Calculated properties

compound & space group & system & method & remark & result & observed \\
\hline
NiIr & P4/mmm & - & r2SCAN & - & density of states within about 0.2 eV of the Fermi energy 1.081 states/eV per atom; Fermi velocity averaged over the Fermi surface 4.016 10⁵ m/s; Drude ħω_p (rms average over x, y and z) 7.378 eV; ħω_p,ab 7.547 eV; unscreened plasma frequency along c 7.026 eV; ρ × λ (directional average) 4.971 10⁻¹⁶ Ω m² & - \\
PbSnPt₂Mg₄Sr₂ & Amm2 & - & PET-MAD-S 1.6 (machine-learned potential) & - & polycrystalline shear modulus in the Voigt-Reuss-Hill approximation 20.48 GPa; Hill Young's modulus E_H 54.42 GPa; maximum zone-centre vibrational frequency of the computational cell 273.8 1/cm; mixing energy relative to SrMg₂PtSn and SrMg₂PtPb in the I4mm structure 0.451 meV per atom; Poisson's ratio (Hill) 0.328; aggregate compressional wave velocity V_P 3.491 km s⁻¹ & - \\
Zn₂Au₂Sr & Fmmm & - & HSE06 & - & volume per atom 21.9 Å³/atom & - \\
B1 GaP & - & - & r2SCAN+SOC & - & volume per atom 16.8 Å³/atom & GaP (F-43m): volume 20.24 Å³/atom (diffraction) \\
MnPt5 & Cmmm & +1% biaxial strain in the (010) plane & r2SCAN & - & volume per atom 15.2 Å³/atom & - \\
CoNi₂Cs₂S₄ & Fmmm & - & HSE06 & - & maximum zone-centre vibrational frequency of the computational cell 404.2 1/cm; maximum local spin moment 1.089 μ_B & - \\
PbSe₂ & I4/mcm & +0.75% uniaxial strain along [100] & r2SCAN & - & c 7.799 Å; density 7.401 g/cm^3; average nearest-neighbour interatomic distance 2.649 Å; d_min(Se–first shell) 2.378 Å; longest Se–X distance (X = first-shell neighbor) 2.378 Å; average strain perpendicular to the loading direction -0.320 % & unstrained PbSe2 (I4/mcm): a = 6.427, c = 7.703 Å (powder X-ray diffraction) \\
Hf2Cu & P4/mmm & - & PBEsol & - & volume per atom 18.0 Å³/atom & Hf2Cu (I4/mmm): volume 18.64 Å³/atom (diffraction) \\
MgAu4Sn & F-43m & - & HSE06 & - & volume per atom 19.9 Å³/atom & - \\
SrPtNi & Imma & - & HSE06 & - & volume per atom 18.3 Å³/atom & - \\
SnMgPb₂Te₄ & R3m & - & vdW-DF-C09 & - & effective mass of electrons 0.15 m0 & - \\
CsMgBiBr6 & P312 & - & PET-OMat-S (machine-learned potential) & - & volume per atom 41.9 Å³/atom & - \\
InGaS2 & R3m & +0.5% uniaxial strain along [0001] & r2SCAN+D3(BJ) & - & strain energy per atom 0.058 meV per atom; uniaxial tensile stress (negative in compression) 0.166 GPa & - \\
InAl3P2Sb2 & R3m & +1% biaxial strain in the (0001) plane & PBEsol+D3(BJ)+SOC & - & computed energy gap 0.31 eV & - \\
V₃Li₂NaO₆ & Cm & - & PBEsol & without LO-TO splitting & top zone-centre optical mode 726 1/cm & - \\
FeTiO₃ & Amm2 & - & LAK & - & computed energy gap 0.00 eV & - \\
In2HfZn3 & P4/mmm & - & r2SCAN+SOC & - & density of states within about 0.2 eV of the Fermi energy 0.358 states/eV per atom & - \\
BiSb₃P₄Te₄ & P1 & - & LDA & - & volume per atom 28.5 Å³/atom & - \\
Cs2H2FI3 & Fmm2 & - & PBEsol & without LO-TO splitting & top zone-centre optical mode 3051 1/cm & - \\
LuSbO4 & P2/c & - & MGGAC & - & effective mass of electrons 0.41 m0 & - \\
PtPd₃Ti₄Ge₄ & P4̄3m & - & PBEsol & doubtful & static ε_r 25.7 & - \\
NiAuO₂ & R3̄m & - & r2SCAN & - & volume per atom 11.4 Å³/atom & - \\
InAlW₂O₈ & Cm & - & PBEsol & - & polycrystalline shear modulus in the Voigt-Reuss-Hill approximation 108.4 GPa; Hill Young's modulus E_H 279.7 GPa; maximum zone-centre vibrational frequency of the computational cell 844.7 1/cm; mixing energy relative to WAlO₄ and WInO₄ in the C2/m structure 16.61 meV per atom; Poisson's ratio (Hill) 0.290; aggregate compressional wave velocity V_P 6.716 km s⁻¹ & - \\
RhAg₂RbF₆ & R3̄ & - & SevenNet-l3i5 (machine-learned potential) & - & polycrystalline shear modulus in the Voigt-Reuss-Hill approximation 9.68 GPa; Hill Young's modulus E_H 26.65 GPa; elastic constant C11 57.53 GPa; elastic constant C12 40.67 GPa; elastic constant C13 25.02 GPa; elastic constant C33 41.26 GPa & - \\